Simulation summary

NbWReS6, sheet | HSE06@PBE | E$_{vac}$ − E$_{VBM}$: 5.96 eV
BiI (space group #194) | SCAN | calculated band gap: 0.00 eV [measured: BiI (C2/m): band gap = 0.17 eV (roughly, a direct gap, at 80 K, by angle-resolved photoemission, on a single crystal)]
K2CuFeF6 (space group P4/mmm) | MS2 | calculated band gap: 0.00 eV
Au$_{2}$LiKS$_{2}$ (space group #38), +1.6% biaxial strain parallel to (001), zero out-of-plane strain | PET-MAD-S 1.6+D3(BJ) (machine-learned potential) | minimum optical phonon frequency ω$_{min}$ at the Γ point (imaginary modes negative): -176.8 cm-1
Nb$_{2}$SrO$_{6}$ (space group #123) | DFT (PBE) | calculated minimum vertical band gap: 2.162 eV [measured: Nb2SrO6 (P21/c): band gap = 4.18 eV (powder, UV-vis diffuse reflectance absorption edge)]
InGaNAs (space group P3m1) | DFT-LDA | ΔH$_{f}$: -0.27 eV/atom
SnPbCs$_{2}$F$_{6}$ (space group #123) | DFT-LDA | calculated minimum vertical band gap: 1.805 eV
NiCoWMn (space group #69) | DFT-LDA | calculated band gap: 0.00 eV
GaIn$_{3}$Se$_{2}$S$_{2}$ (space group #160), +3% biaxial strain parallel to (0001), zero out-of-plane strain | PBE+D3(BJ) | average nearest-neighbor distance: 2.587 Å | shortest center-to-vertex distance in the Ga coordination polyhedron: 2.480 Å | maximum distance from Ga to its first-shell neighbors: 2.643 Å
Ni$_{3}$LiNa$_{2}$O$_{6}$ (space group #2), biaxially strained by -1.5% in the (010) plane | hybrid DFT (HSE06) | maximum site-projected spin moment: 0.878 μ_B
SnSSe, 2D sheet | DFT-LDA | average two-dimensional elastic modulus E$_{2D}$: 67.32 N/m
gamma′-Fe$_{4}$C | DFT (PBE) | C$_{12}$: 166.2 GPa | C$_{44}$: 28.78 GPa
GeSb2S2Te2, sheet | DFT-LDA (remark: doubtful) | electron affinity: 5.70 eV
CaIn2AsP (space group P63mc) | hybrid DFT (HSE06) | calculated band gap: 0.76 eV
IrPdSi2 (space group Pmn21), +3% biaxial strain in the (001) plane | DFT (PBE) | V/N: 15.2 Å^3/atom
Rb$_{2}$O (space group #166), in the unit cell of Cs$_{2}$O | DFT (r2SCAN) | calculated band gap: 0.15 eV
In$_{2}$Sc$_{4}$YN$_{7}$ (space group #160) | PET-OMAD-S (machine-learned potential) | G$_{H}$: 114.1 GPa | modulus of elasticity (Hill average): 284.3 GPa | C$_{11}$: 363.2 GPa | C$_{12}$: 107.6 GPa | C$_{13}$: 95.19 GPa | C$_{33}$: 353.8 GPa
ZrHfS$_{3}$Se (space group #156), -1% [0001] uniaxial strain | MACE-MPA-0+D3(BJ) (machine-learned potential) | minimum optical phonon frequency ω$_{min}$ at the Γ point (imaginary modes negative): 24.29 cm-1
NiSi$_{2}$ (space group #225), -2.4% uniaxial deformation along [001], cell otherwise fixed | GFN1-xTB (tight binding) (remark: without LO-TO splitting) | highest-frequency Γ mode without LO–TO splitting: 235 cm-1
SnTi$_{2}$Ba$_{3}$O$_{9}$ (space group #65) | DFT (PBE) | m$_{h}$* (harmonic average over directions): 1.214 m0
ThCr2Si2-type Co$_{2}$LaP$_{2}$ | DFT (PBE) | V/N: 16.1 Å^3/atom
Pt2GeSi (space group P21/m) | DFT (PBEsol) | DOS near E$_{F}$ (about ±0.2 eV): 0.246 states/eV per atom
InTi$_{3}$N$_{4}$ (space group #221) | MACE-MPA-0 (machine-learned potential) | G$_{H}$: 125.9 GPa | modulus of elasticity (Hill average): 323.6 GPa | C$_{11}$: 447.5 GPa | C$_{12}$: 152.0 GPa | C$_{44}$: 113.2 GPa | ν (Hill average): 0.285
ZnNi$_{3}$ (space group #221) | DFT (PBE) | total magnetic moment per atom: 0.31 Bohr magnetons per atom